Calculated properties

With DFT (PBEsol), we obtain for Na₂LuAgI₆ [Fm3̄m] (remark: without LO-TO splitting) a highest zone-center phonon of 147 cm⁻¹. With DFT-LDA, we obtain for Al₂AsSb [P4̄m2] (remark: without LO-TO splitting) a highest zone-center phonon of 362 cm⁻¹. With DFT (PBE), we obtain for wurtzite CdSe [P6₃mc] (remark: without LO-TO splitting) a highest zone-center phonon of 175 cm⁻¹. Calculations on TiSiC₂ [P3m1] with DFT (PBEsol) (remark: without LO-TO splitting) yield a highest zone-center phonon of 804 cm⁻¹. Calculations on NiSi [Pmmn] ((100)-plane biaxial strain: +2.4%) with PET-MAD-S 1.6 (machine-learned potential) (remark: without LO-TO splitting) yield a highest zone-center phonon of 389 cm⁻¹. Experimentally, NiSi (Pnma) has a highest zone-centre phonon of 398 cm⁻¹ (film, Raman scattering at room temperature). Calculations on K₂MgGeO₄ [F4̄3m] with MACE-MPA-0 (machine-learned potential) (remark: without LO-TO splitting) yield a highest zone-center phonon of 868 cm⁻¹. With DFT (PBEsol), we obtain for Ga₂InP₂As [Imm2] (remark: without LO-TO splitting) a highest zone-center phonon of 364 cm⁻¹. Calculations on RbMgBO₃ [P6₃/mmc] with r²SCAN+rVV10 (remark: without LO-TO splitting) yield a highest zone-center phonon of 1133 cm⁻¹. With MACE-MPA-0 (machine-learned potential), we obtain for Ir₂GeSi₂ [I4/mmm] (remark: without LO-TO splitting) a highest zone-center phonon of 469 cm⁻¹. Calculations on RhPtCuAl₃ [Pmmm] with PET-OMAD-S (machine-learned potential) (remark: without LO-TO splitting) yield a highest zone-center phonon of 375 cm⁻¹. Calculations on TiSiN2O [Cc] with SevenNet-l3i5 (machine-learned potential) (remark: without LO-TO splitting) yield a highest zone-center phonon of 932 cm⁻¹. Calculations on Si3CO8 [C2] with MACE-MPA-0 (machine-learned potential) (remark: without LO-TO splitting) yield a highest zone-center phonon of 1160 cm⁻¹.